| Formula | Symmetry | Theory | Remark | Result | experiment |
|---|---|---|---|---|---|
| triclinic RuP4 | - | DFT-r2SCAN | - | atomic volume 16 A^3/atom | volume 15.44 Å³/atom (diffraction) |
| monoclinic YIn2GaN4 | #6 | DFT-PBEsol | without LO-TO splitting | highest phonon wavenumber at q = 0 (without LO–TO splitting) 632 cm-1 | - |